Computed values

H-BLaO₃ (space group P2₁/m), +1% uniaxial strain along [001]
functional: PBE
volume: 13 Å³/atom
expt.: unstrained BLaO3 (P21/m): volume 12.86 Å³/atom (diffraction)

PtRuS₄ (space group Cmmm), at 3 GPa
functional: PET-OMat-S (machine-learned potential)
volume: 18 Å³/atom

tetragonal Be₁₂Ti
functional: PW91
volume: 9 Å³/atom

Sb₂Zn₃ (space group Pn-3m)
functional: AM05
volume: 24 Å³/atom

GaAl7As4Sb4 (space group Cm)
functional: PET-MAD-S 1.6 (machine-learned potential)
volume: 26 Å³/atom

Au₃Ni₃Sn₂ (space group R-3m), +1% biaxial strain in the (10-10) plane
functional: r2SCAN
volume: 16 Å³/atom

Mo₃Ta₂W₂ (space group C2/m), -0.8% biaxial strain in the (001) plane
functional: PBEsol
volume: 16 Å³/atom

CuAu-ordered Ga₀.₅In₀.₅Sb (space group P-4m2), at 1.5 GPa
functional: r2SCAN
volume: 31 Å³/atom